Calculated properties

## anatase titania
r2SCAN with independent particles and G0W0's gap, where absorption reaches 1 per μm results
remark: by direct transitions alone, 0.34 eV above the indirect gap
photon energy at which the absorption coefficient reaches 1 μm⁻¹: 4.07 eV

## Ti2AlN (space group P63/mmc)
r2SCAN+rVV10 results
calculated energy band gap: 0.00 eV
observed: band gap 0 eV (MAX phase, a metal, no gap)

## NaMgPtH6 (space group F-43m, #216)
r2SCAN results
volume per atom: 8.8 Å³ per atom

## CrB-type yttrium monosilicide
anisotropic Eliashberg theory in PBEsol results
superconducting critical temperature T_c (anisotropic Migdal–Eliashberg): 0.0 K

## BaPbI (space group P4/nmm)
r2SCAN results
lowest principal plasma energy: 0.39 eV
solar absorption efficiency of a flat surface: 44 %
localised surface plasmon Q factor (−ε_1/ε_2) for 633 nm light: 0.00
R(633 nm): 64 %
visible light transmission (VLT) at 10 nm film thickness: 77 %

## ScAg2Zn3 (space group P4/mmm, #123)
r2SCAN+rVV10 results
plasma frequency maximized over polarization directions: 6.00 eV
difference between the maximum and minimum plasma frequencies: 0.68 eV

## Ti4RhC3 (space group R-3m, #166)
PBEsol results
logarithmic average phonon frequency ω_log: 17.9 meV
electron–phonon coupling constant times mean square phonon energy: 154 meV²

## HP3-silicon disulfide
r2SCAN+D4 results
density ρ: 2.34 g cm⁻³
signed distance to the hull of all other phases (positive above): 8 meV atom⁻¹
observed: SiS2 (orthorhombic, Ibam): density 2.02 g/cm³

## RuAsP (space group P2/m, #10)
HSE06 results
calculated energy band gap: 0.68 eV
observed: RuAsP (phase not stated): optical gap 0.8 eV (298 K, approximate, sintered powder, diffuse reflectance)

## Ca3Bi2 (calcium bismuthide) (space group P-3m1, #164), temperature: 300
Boltzmann equation in PET-MAD (on a structure that the potential relaxed and DFT didn't) results
cutoff MFP giving half of the total lattice thermal conductivity at room temperature by the BTE with a machine-learned force field: 38.8 nm

## ZrHCl (space group R-3m, #166)
r2SCAN+rVV10 results
magnetic moment: 0.00 μB per atom

## KCo2As2 (space group I4/mmm, #139)
r2SCAN+rVV10 results
calculated energy band gap: 0.00 eV
observed: band gap 0 eV (a metal, no gap)

## LiSr2MgRh (space group P21/m, #11)
r2SCAN results
magnetic moment: 0.00 μB per atom

## Cs2CuSb (space group Cmcm)
HSE06 results
magnetic moment: 0.00 μB per atom

## half-Heusler LiCdSb
PBEsol results
volume per atom: 24.2 Å³ per atom

## NaNbMoO6 (space group P1)
r2SCAN results
magnetic moment: 0.00 μB per atom